galenobismutite (PbBi2S4); optB88-vdW; isotropic shear modulus: 24.5 GPa; isotropic Young's modulus: 62.6 GPa; isotropic Poisson's ratio: 0.279; elastic constant C11: 61.5 GPa; elastic constant C12: 33.5 GPa; elastic constant C13: 24.4 GPa
antiferroelectric KCN; vdW-DF3-opt2; isotropic shear modulus: 6.27 GPa; isotropic Young's modulus: 16.9 GPa; isotropic Poisson's ratio: 0.349
gamma TiAl; BLYP; isotropic shear modulus: 61.1 GPa; isotropic Young's modulus: 153 GPa; isotropic Poisson's ratio: 0.254; elastic constant C11: 179 GPa; elastic constant C12: 60.3 GPa; elastic constant C13: 75.0 GPa; vs observed: TiAl (L1_0, P4/mmm): Young's modulus 173 GPa (298 K); TiAl (γ, P4/mmm): shear modulus 75.7 GPa (298 K), Poisson's ratio 0.238
L12 LiAl3; rVV10; isotropic shear modulus: 43.5 GPa; isotropic Young's modulus: 106 GPa; isotropic Poisson's ratio: 0.222; elastic constant C11: 131 GPa; elastic constant C12: 30.0 GPa; elastic constant C13: 30.0 GPa
alpha-ZrW2O8; DFT-HSE06; isotropic shear modulus: 34.4 GPa; isotropic Young's modulus: 92.6 GPa; isotropic Poisson's ratio: 0.346; elastic constant C11: 157 GPa; elastic constant C12: 71.9 GPa; elastic constant C13: 71.9 GPa; vs observed: C11 161.8 GPa (0 K, resonant ultrasound), C12 75.5 GPa (0 K, resonant ultrasound)
B2 YMg; DFT-r2SCAN; isotropic shear modulus: 25.6 GPa; isotropic Young's modulus: 64.3 GPa; isotropic Poisson's ratio: 0.258; elastic constant C11: 59.1 GPa; elastic constant C12: 36.8 GPa; elastic constant C13: 36.8 GPa; vs observed: shear modulus 26.8 GPa (Voigt average from measured stiffnesses), C11 53.3 GPa, C12 36.4 GPa
hcp Hf (P63/mmc); OFR2; isotropic shear modulus: 60.7 GPa; isotropic Young's modulus: 155 GPa; isotropic Poisson's ratio: 0.274; elastic constant C11: 195 GPa; elastic constant C12: 74.1 GPa; elastic constant C13: 70.6 GPa; vs observed: shear modulus 56 GPa (hcp, polycrystal, 298 K), Young's modulus 138 GPa (hexagonal, 298 K), Poisson's ratio 0.3 (hcp), C11 181.1 GPa (hexagonal, single crystal, 293 K), C12 77.2 GPa (hcp, single crystal, 298 K, contains 4.1 mass% Zr), C13 66 GPa (hexagonal, single crystal, 298 K)
brucite Mg(OH)2 (P-3m1); DFT-r2SCAN; isotropic shear modulus: 41.6 GPa; isotropic Young's modulus: 99.4 GPa; isotropic Poisson's ratio: 0.194; elastic constant C11: 171 GPa; elastic constant C12: 48.4 GPa; elastic constant C13: 13.2 GPa; vs observed: shear modulus 33.4 GPa (Brillouin elastic constants), C11 156.7 GPa (brucite, trigonal, single crystal, 300 K, Brillouin scattering), C12 44.4 GPa (brucite (CdI2-type, trigonal), single crystal, 300 K, Brillouin spectroscopy), C13 12 GPa (brucite, trigonal, single crystal, 300 K, Brillouin scattering)
monoclinic Mg7Si4O14(OH)2 (C2); optB88-vdW; isotropic shear modulus: 90.5 GPa; isotropic Young's modulus: 223 GPa; isotropic Poisson's ratio: 0.232
cubic ErPdSb (F-43m); DFT-HSE06; isotropic shear modulus: 50.7 GPa; isotropic Young's modulus: 130 GPa; isotropic Poisson's ratio: 0.281; elastic constant C11: 157 GPa; elastic constant C12: 69.7 GPa; elastic constant C13: 69.7 GPa; vs observed: Young's modulus 123 GPa (half-Heusler, polycrystal, spark plasma sintered, PEM)
rock-salt CaTe (Fm-3m); optB86b-vdW; isotropic shear modulus: 25.9 GPa; isotropic Young's modulus: 63.9 GPa; isotropic Poisson's ratio: 0.233; elastic constant C11: 93.7 GPa; elastic constant C12: 12.9 GPa; elastic constant C13: 12.9 GPa
Cr3Si-type Mo3Si; LAK; isotropic shear modulus: 133 GPa; isotropic Young's modulus: 338 GPa; isotropic Poisson's ratio: 0.271; elastic constant C11: 461 GPa; elastic constant C12: 138 GPa; elastic constant C13: 138 GPa; vs observed: Young's modulus 294.2 GPa (293 K), C11 505 GPa (single crystal, nanoindentation)
portlandite (Ca(OH)2); LAK; isotropic shear modulus: 26.0 GPa; isotropic Young's modulus: 65.2 GPa; isotropic Poisson's ratio: 0.254; elastic constant C11: 115 GPa; elastic constant C12: 36.2 GPa; elastic constant C13: 17.4 GPa; vs observed: shear modulus 20.9 GPa (single crystal, Brillouin scattering), Young's modulus 52.2 GPa (single crystal, Brillouin scattering), Poisson's ratio 0.305, C11 102 GPa (portlandite, single crystal, Brillouin spectroscopy), C12 32.1 GPa (single crystal, Brillouin scattering), C13 8.9 GPa (single crystal, Brillouin scattering)
orthorhombic ZrSi2 (Cmcm); r2SCANh (remark: perhaps far from converged in the k-mesh); isotropic shear modulus: 105 GPa; isotropic Young's modulus: 250 GPa; isotropic Poisson's ratio: 0.190; elastic constant C11: 255 GPa; elastic constant C12: 80.3 GPa; elastic constant C13: 90.0 GPa; vs observed: Young's modulus 234.8 GPa (orthorhombic), Poisson's ratio 0.22
cubic Co3O4 (Fd-3m); vdW-DF3-opt2; isotropic shear modulus: 81.9 GPa; isotropic Young's modulus: 218 GPa; isotropic Poisson's ratio: 0.333; elastic constant C11: 313 GPa; elastic constant C12: 170 GPa; elastic constant C13: 170 GPa; vs observed: shear modulus 83.7 GPa (polycrystal, 295 K, resonant ultrasound spectroscopy), Young's modulus 219 GPa (polycrystal, 295 K, resonant ultrasound spectroscopy), Poisson's ratio 0.308 (polycrystal, 295 K, resonant ultrasound spectroscopy)
tetragonal BaFeSi4O10 (P4/ncc); vdW-DF2; isotropic shear modulus: 27.9 GPa; isotropic Young's modulus: 75.2 GPa; isotropic Poisson's ratio: 0.347; elastic constant C11: 157 GPa; elastic constant C12: 84.1 GPa; elastic constant C13: 53.5 GPa